When CdMg2Se2S (Cmc21) is calculated with DFT-PBEsol, the heat of formation is -1.04 eV/atom. We ran DFT-PBEsol on TaNb3As2P2 (Cm) and found that its heat of formation is -0.89 eV/atom. In experiments on GeO2 (P3221), the formation enthalpy is -1.9 eV/atom (298 K, thermochemical tables). We ran DFT-r2SCAN on alpha-quartz GeO2 (P3221) and found that its heat of formation is -1.76 eV/atom. When a 2D sheet of AgAlCl4 (silver tetrachloroaluminate) (C2/m) (1 ML) is calculated with DFT (LDA) (remark: doubtful: it includes the strain energy of another functional's geometry), the heat of formation is -1.26 eV/atom. When Ag2O (Pn-3m) is measured, the formation enthalpy is -30.59 kJ/mol (298.15 K). When cubic silver oxide (Pn-3m) is calculated with DFT-PBE, the heat of formation is -0.09 eV/atom. In experiments on BiI3 (R-3), the formation enthalpy is -150 kJ/mol (298 K). We ran DFT (LDA) on rhombohedral bismuth triiodide (remark: doubtful: it includes the strain energy of another functional's geometry) and found that its heat of formation is -0.81 eV/atom. We ran SevenNet-l3i5 (machine-learned potential) on HfSnGe2O8 (P2) and found that its heat of formation is -2.02 eV/atom. When WMoGeSi3 (Amm2) is calculated with DFT-r2SCAN, the heat of formation is -0.27 eV/atom.